Computed values

1. monoclinic Ba6 Ge4 K2 Te5 (C2): HSE06 hybrid DFT computed band gap 1.51 eV
2. monoclinic Cl5 Pb2 Tl1 (P21/c): r2SCAN+rVV10 computed band gap 3.65 eV
3. monoclinic Bi3 Lu5 S12 (P21/m): HSE06 hybrid DFT computed band gap 2.47 eV
4. monoclinic Ba1 Mn15 S16 (Cm): HSE06 hybrid DFT computed band gap 3.63 eV
5. monoclinic Ga1 Li1 O13 Sn2 Ta2 Zr1 (P21): HSE06 hybrid DFT computed band gap 5.42 eV
6. orthorhombic germanium(II) sulfide (GeS) (Pmmn): HSE06 hybrid DFT computed band gap 1.11 eV [observed: GeS (orthorhombic layered alpha-GeS, Pnma): band gap = 1.69 eV (0 K, optical absorption)]
7. orthorhombic Be1 Cd2 O3 (Cmcm): G0W0 with spin-orbit coupling computed band gap 2.01 eV
8. Ba3HfO5 (I4/mcm): r2SCAN meta-GGA computed band gap 3.24 eV
9. Si5O(PO4)6 (R-3): HSE06 hybrid DFT computed band gap 7.89 eV
10. orthorhombic Mg2 S1 Se1 (Pnma): HSE06 hybrid DFT computed band gap 3.65 eV
11. tetragonal Al3 Ba1 Si1 (P4/mmm): r2SCAN meta-GGA computed band gap 0.00 eV
12. orthorhombic Co1 Zr3 (Pnma): r2SCAN meta-GGA computed band gap 0.00 eV
13. orthorhombic Hg2 S3 Zn1 (Cmc21): G0W0 with spin-orbit coupling computed band gap 1.25 eV
14. cubic Au1 Li2 Sn1 (F-43m): r2SCAN meta-GGA computed band gap 0.00 eV
15. monoclinic Hg12 S14 Sr3 Te1 (C2): HSE06 hybrid DFT computed band gap 2.09 eV
16. cubic Ca3 F9 Y1 (Pm-3m): r2SCAN+rVV10 computed band gap 5.79 eV
17. trigonal Hf2 N3 Rb1 (P-3m1): HSE06 hybrid DFT computed band gap 2.57 eV
18. orthorhombic Ag2 Cd1 Ge1 S4 (Pna21): HSE06 hybrid DFT computed band gap 2.02 eV [observed: band gap = 2.32 eV (orthorhombic, Pna2_1)]
19. Ca3TeO6 (R3): HSE06 hybrid DFT computed band gap 5.26 eV
20. monoclinic O6 Ru1 Y2 (P21/c): HSE06 hybrid DFT computed band gap 1.25 eV
21. orthorhombic As2 La1 Li3 (Pmn21): HSE06 hybrid DFT computed band gap 1.53 eV
22. tetragonal Au1 Pd2 Th5 (I4/mcm): r2SCAN meta-GGA computed band gap 0.00 eV
23. Y4Al2O9 (P21/c): HSE06 hybrid DFT computed band gap 6.03 eV
24. tetragonal Co1 Ga4 Ge1 Ti1 (P4/mmm): r2SCAN meta-GGA computed band gap 0.00 eV